Computed values

At the PBE level, Cu3GeO4 (space group Cm) (at 12 GPa) shows a density of states within about 0.2 eV of the Fermi level of 0.794 states/eV per atom. Experiment gives HfO2 (P21/c) a volume of 11.53 Å³/atom (diffraction). According to SCAN, tetragonal HfO2 has a volume of 10.9 Å³ per atom. According to WC, GaH2F (space group P4/mmm) has a density of states within about 0.2 eV of the Fermi level of 0.059 states/eV per atom. According to PBE+D3(BJ), ScSb3Se4Te2 (space group R3m) (+1% uniaxial strain along [0001]) (remark: doubtful: the gap is so narrow that the bands may be inverted) has a hole mass (harmonic mean over directions) of 0.123 m_e. At the rev-vdW-DF2 level, ZrPtSe4 (space group P2/m) shows a volume of 23.5 Å³ per atom. According to HSEsol, spinel NiIn2O4 has a theoretical band gap of 0.00 eV. At the PBE level, Na2S (space group P63/mmc) (at 2 GPa) shows a change in volume of -6.499 %. According to MACE-MPA-0 (machine-learned potential), Li2TaSbO6 (space group R3) has a bulk modulus of 123 GPa. At the PBE+U level, Ag6MnO4 (space group P42/nmc) shows a net moment of 0.00 μB per atom. At the SCAN level, WP (space group P-6m2) shows an energy of formation of -0.32 eV per atom. When Fe2AlB2 (Cmmm) is measured, a = 2.926, b = 11.032, c = 2.868 Å (powder XRD, on the paper's own axes). According to PBE, Fe2AlB2 (space group Cmmm) (-0.8% biaxial strain in the (001) plane) has a lattice constant a of 2.891 Å, a lattice constant b of 10.93 Å, a lattice constant c of 2.872 Å, a density of 5.864 g/cm³, a mean distance to the nearest neighbour of 2.001 Å and a shortest distance from Al to its first shell of neighbours of 2.252 Å. According to MACE-MPA-0 (machine-learned potential), ordered HgS0.5Se0.25Te0.25 (space group P3m1) (P3m1 order with 30% unlike pairs) has an energy of formation of -0.14 eV per atom. According to PBEsol, CsCl-type SnSb (space group Pm-3m) (remark: doubtful) has a mean Fermi velocity of 12.23 10⁵ m/s. According to PBE, HfVO4 (space group P-4m2) has a density of 7.758 g/cm³, a lattice constant a of 3.490 Å, a lattice constant c of 5.157 Å and a mean distance from the V site to its 4 nearest neighbours of 1.965 Å. At the GFN1-xTB (tight binding) level, In2Ga3AlN6 (space group Cm) (-3% biaxial strain in the (001) plane) shows an energy relative to the unstrained cell of 12.26 meV/atom and a mean in-plane stress, positive in tension of -4.781 GPa. At the PET-OMat-S (machine-learned potential) level, InAl11 (space group Amm2) shows a volume of 17.5 Å³ per atom. According to PET-OMAD-S+D3(BJ) (machine-learned potential), CdBe3SSe3 (space group R3m) has a shear modulus (Hill average) of 34.28 GPa, a Young's modulus (Hill average) of 89.48 GPa, an elastic constant C11 of 124.7 GPa, an elastic constant C12 of 49.35 GPa, an elastic constant C13 of 51.40 GPa and an elastic constant C33 of 135.8 GPa. At the TPSS level, Heusler Rh2MnSn shows a density of states within about 0.2 eV of the Fermi level of 0.434 states/eV per atom, a mean Fermi velocity of 4.530 10⁵ m/s, a spin polarisation near the Fermi level of 23.05 % and a largest spin moment on one atom of 3.824 μB. At the PBE+U level, Ca3InFeO6 (space group R-3c) shows an energy of formation of -2.62 eV per atom. At the SevenNet-0 (machine-learned potential) level, CaMn4O8 (space group R-3m) (-0.5% biaxial strain in the (0001) plane) shows a volume of 13.4 Å³ per atom. In the lab, CdSe (F-43m) shows a band gap of 1.7 eV (sphalerite, 300 K, direct). At the HSE06@PBE level, cubic CdSe (space group F-43m) shows a theoretical smallest direct gap of 1.374 eV. At the revPBE level, MgCdZn4O6 (space group P2/m) (-1.6% biaxial strain in the (001) plane) shows a theoretical smallest direct gap of 1.201 eV. According to PBE+D3(BJ), ordered ZnSe0.5S0.5 (space group P-4m2) (+2% biaxial strain in the (001) plane, other dimensions held) has a lowest optical phonon at the zone centre (negative if imaginary) of 78.74 cm⁻¹. At the PBEsol level, a two-dimensional crystal of Pt3SSe5 (on the lattice of Sn3SSe5) (remark: doubtful) shows an ionization potential of 5.86 eV. According to r²SCAN, ScSn2TaO6 (space group Amm2) has a volume of 13.9 Å³ per atom. At the PBE level, AlBiSc2O6 (space group R32) shows an energy of formation of -2.60 eV per atom. At the r²SCAN+rVV10 level, 1T-NbS2 (space group P-3m1) shows a volume of 19.5 Å³ per atom. At the PBEsol level, a two-dimensional crystal of PtO2 shows a theoretical smallest direct gap of 2.130 eV. According to rev-vdW-DF2, a two-dimensional crystal of TiSe2 (remark: doubtful: it includes the strain energy of another functional's geometry) has an energy of formation of -1.05 eV per atom. According to LDA, LiICl2 (space group R-3m) (remark: without LO-TO splitting) has a top optical phonon of 445 cm⁻¹. At the MACE-MPA-0+D3(BJ) (machine-learned potential) level, GeSiC2 (space group P-6m2) (-0.75% biaxial strain in the (0001) plane) (remark: doubtful: it relaxed to a cell whose proportions differ from the given one's by over 8%) shows a volume of 15.2 Å³ per atom. At the PET-MAD-S 1.6 (machine-learned potential) level, 4H-Ge (-1.5% biaxial strain in the (10-10) plane) shows a lowest optical phonon at the zone centre (negative if imaginary) of 47.74 cm⁻¹.